First-principles data

| Crystal | Symmetry | Case | experiment | Method | Result |
|---|---|---|---|---|---|
| AsNbO4 | Pmn21 | +2.4% uniaxial strain along [001] | - | LAK | calculated band gap Eg 2.97 eV |
| monoclinic TaMo3CN | Cm | under biaxial strain of +2.25% in the (001) plane | - | PET-OMat-S (machine-learned potential) | E_strained − E_unstrained 12.89 meV atom⁻¹; avg. in-plane stress (+ = tension) 6.576 GPa |
| B2 nickel monoaluminide | Pm-3m | -0.8% [001] uniaxial strain | unstrained NiAl (Pm-3m): volume 11.96 Å³/atom (diffraction) | PBE | volume 12.1 Å³ per atom |
| hexagonal Ti12In2TlSn | P-6m2 | +2.25% [0001] uniaxial strain | - | PBE | electronic density of states near the Fermi level (within about 0.4 eV) 1.204 states/eV per atom |
| tetragonal zinc indium selenide | I-4 | ε_biax = +2% in the (001) plane, all other strains zero | - | PBEsol | mean nearest-neighbour distance 2.517 Å; d_min(Se–first shell) 2.477 Å; largest Se–ligand distance in the first coordination shell 2.618 Å |
| orthorhombic TaW4Ti3 | Cmmm | - | - | revTPSS | volume 15.9 Å³ per atom |
| MoSSe | - | isolated sheet, uniaxially strained by +1.2% along a shortest lattice vector | - | HSE06 | calculated band gap Eg 1.97 eV |
| tetragonal Co2HfSi2 | I4/mmm | - | - | r2SCAN | electronic density of states near the Fermi level (within about 0.2 eV) 0.439 states/eV per atom |